Mg2Si in Fm-3m was studied in AM05 (remark: without LO-TO splitting), where its highest zone-center phonon frequency equals 283 cm⁻¹. When Mg2Si (Fm-3m) is measured, the highest zone-centre phonon is 267 cm⁻¹ (at 300 K).